DFT results

We ran rMS-RPBEl on C₇H₇NO₂Se₄ (P2₁/c) (on the lattice of C7H7NO2S4) and found that its calculated lowest direct band-gap energy E_dir is 1.625 eV.

When CsKNaP (P3̄m1) is calculated with r2SCAN, the calculated lowest direct band-gap energy E_dir is 0.755 eV.

When C₂H₈N₂ (P2₁/c) (at 2 GPa) is calculated with evGW0@r²SCAN, the calculated lowest direct band-gap energy E_dir is 7.480 eV.

When SrTaH₇ (P2₁/m) (at 12 GPa) is calculated with r2SCAN, the calculated lowest direct band-gap energy E_dir is 1.449 eV.

When K₄Pt₂Te₃Se (Cm) is calculated with GLLB-SC, the calculated lowest direct band-gap energy E_dir is 2.047 eV.

When C₁₈Br₂F₁₀N₂S₂ (P2₁/c) (at 4 GPa) is calculated with HSE12, the calculated lowest direct band-gap energy E_dir is 3.044 eV.

Experiment gives InGaS3 (P61) a band gap of 2.73 eV (imaging spectroscopic ellipsometry). When InGaS₃ (P6₁) is calculated with M08-SO, the calculated lowest direct band-gap energy E_dir is 5.198 eV.

When GaAlPAs (Pmm2) (-2% biaxial strain in the (001) plane) is calculated with GW (G0W0 from r²SCAN), the calculated lowest direct band-gap energy E_dir is 2.285 eV.